Computed values

Q: What does r2SCAN meta-GGA give for BTaW (111) [#69]?
A: The surface energy σ is 3.5 J/m2.

Task: estimate the r2SCAN+U, scaled to measurement result for SrCaI4 [P2/m].
Answer: Mn²⁺ luminescence energy from r2SCAN+U 1.97 eV

Task: estimate the r2SCAN meta-GGA result for KAgZrS3 [Cmcm].
Answer: electronic dielectric permittivity ε_el (r2SCAN meta-GGA) 6.75

Q: What does RPBE give for C₂N₂TaTi₃ (01-18) [#166]?
A: The DFT-RPBE adsorption energy E_ads of O is -0.281 eV.

Q: What does G0W0@r2SCAN give for ordered Hg₀.₂₅Cd₀.₇₅Se [#215]?
A: The theoretical G₀W₀ gap is 1.14 eV.

Task: estimate the HSE06 hybrid DFT result for CrO₄Ta [#65].
Answer: largest atomic magnetic moment 2.47 Bohr magnetons, μ_0M 0.00 T and energy by which FM order is favored over the best competing order -5 meV per magnetic atom

Task: estimate the r2SCAN+rVV10 result for BaC₂O₆Zn [#148].
Answer: elongation of the equilibrium morphology 1, flatness of the Wulff construction 1.34, dominant facet family's share of the equilibrium crystal shape (ECS) area 81 %, weighted surface energy of the Wulff shape 0.51 J/m2, formation energy of a 5 nm nanoparticle -1.977 eV per atom and equilibrium crystal shape (ECS) sphericity Ψ 0.86

Task: estimate the r2SCAN meta-GGA result for As₂O₈PbRa₂ [#166].
Answer: ΔE_f -2.1 eV per atom

Q: What does r2SCAN meta-GGA give for Au₃Sb (012) [#59]?
A: The work function is 4.8 eV.

Q: What does HSE06 hybrid DFT give for Ba₂₄MoO₇₂Te₁₅ [#156]?
A: The theoretical E_g is 4.5 eV.

Q: What does r2SCAN meta-GGA give for SrCa(CO3)2 [Pmc21]?
A: The calculated density is 3.34 g/cm^3, the decomposition energy (negative if stable) is 3 meV atom⁻¹ and the E_coh per atom is 6.06 eV per atom.

Task: estimate the r2SCAN+rVV10 result for CuScSe2 [C2/m].
Answer: ΔE_f -1.3 eV per atom

Task: estimate the r2SCAN meta-GGA result for beta-Zr (001).
Answer: surface energy σ 1.5 J/m2
Measurements on Zr (α (hcp), P63/mmc) find a mean surface energy of 1.9 J/m².

Task: estimate the r2SCAN+rVV10 result for ordered Sn₀.₇₅Si₀.₂₅ [#115].
Answer: bulk modulus B_0 54 GPa

Task: estimate the r2SCAN+rVV10 result for Au3Sn4 [R-3m] (remark: 35% if the elements aren't told apart).
Answer: dominant facet family's share of the equilibrium crystal shape (ECS) area 22 %

Q: What does GGA-PBEsol give for CaNiBN [P4/nmm]?
A: The weighted surface energy of the Wulff shape is 1.09 J/m2, the dominant facet family's share of the equilibrium crystal shape (ECS) area is 53 %, the flatness of the Wulff construction is 1.77, the elongation of the equilibrium morphology is 1, the equilibrium crystal shape (ECS) sphericity Ψ is 0.84 and the formation energy of a 5 nm nanoparticle is -0.828 eV per atom.

Q: What does r2SCAN meta-GGA give for Hf₄N₅Sc [#71]?
A: The net magnetic moment μ is 0.0 μB/atom.

Task: estimate the r2SCAN meta-GGA result for Ce2O2Te [I4/mmm].
Answer: volume per atom 22 Å3/atom
Measurements on Ce2O2Te (I4/mmm) find a volume of 21.38 Å³/atom (diffraction).

Task: estimate the r2SCAN+rVV10 result for AsHfSe (011) [#71].
Answer: work function 5.0 eV

Q: What does r2SCAN+rVV10 give for Pd5Se8 [F-43m]?
A: The net magnetic moment μ is 0.0 μB/atom.

Task: estimate the HSE06 hybrid DFT result for HfO₃Tl₂ [#11].
Answer: theoretical E_g 2.8 eV

Task: estimate the r2SCAN meta-GGA result for Co₂₄OS₃₂ [#166] (nonmagnetic calculation).
Answer: volume per atom 14 Å3/atom

Task: estimate the r2SCAN meta-GGA result for Co₁₂P₇Ti₂ [#174].
Answer: net magnetic moment μ 0.4 μB/atom

Task: estimate the r2SCAN meta-GGA result for Ba₃MgO₉Ru₂ (10-10) [#194].
Answer: VBM depth below vacuum 3.3 eV

Q: What does HSE06 hybrid DFT give for InS₄Sb [#10]?
A: The theoretical E_g is 1.1 eV.

Task: estimate the r2SCAN meta-GGA result for Nb₃Si [#82].
Answer: elongation of the equilibrium morphology 1.02, flatness of the Wulff construction 1, dominant facet family's share of the equilibrium crystal shape (ECS) area 15 %, weighted surface energy of the Wulff shape 2.423 J/m2, formation energy of a 5 nm nanoparticle -0.130 eV per atom and equilibrium crystal shape (ECS) sphericity Ψ 0.98

Q: What does the study of a defect (r2SCAN, against HSE06's band edges) give for a tantalum-for-silicon substitution in beta-N₄Si₃ [#176]?
A: The E_f(defect) at E_F = (E_V + E_C)/2 for the most favorable chemical potentials is 2.69 eV.

Q: What does HSE06 hybrid DFT give for Be₃₅Se₃₆W [#156]?
A: The theoretical E_g is 1.4 eV.

Q: What does r2SCAN meta-GGA give for Li4LaP2 [R-3m]?
A: The net magnetic moment μ is 0.0 μB/atom.

Task: estimate the r2SCAN+U result for Co₁₀Ge₃O₁₆ (10-11) [#166] (remark: with the H2O split).
Answer: adsorption energy E_ads of H₂O on a surface metal or metalloid cation -2.06 eV and E_ads(H₂O) − E_ads(NH₃) on a metal or metalloid ion -0.14 eV

Q: What does HSE06 hybrid DFT give for AgAsIn₂Se₂ [#119]?
A: The theoretical E_g is 0.5 eV.

Task: estimate the r2SCAN+rVV10 result for BiFeS₅Sr₂ [#62].
Answer: ΔE_f -1.4 eV per atom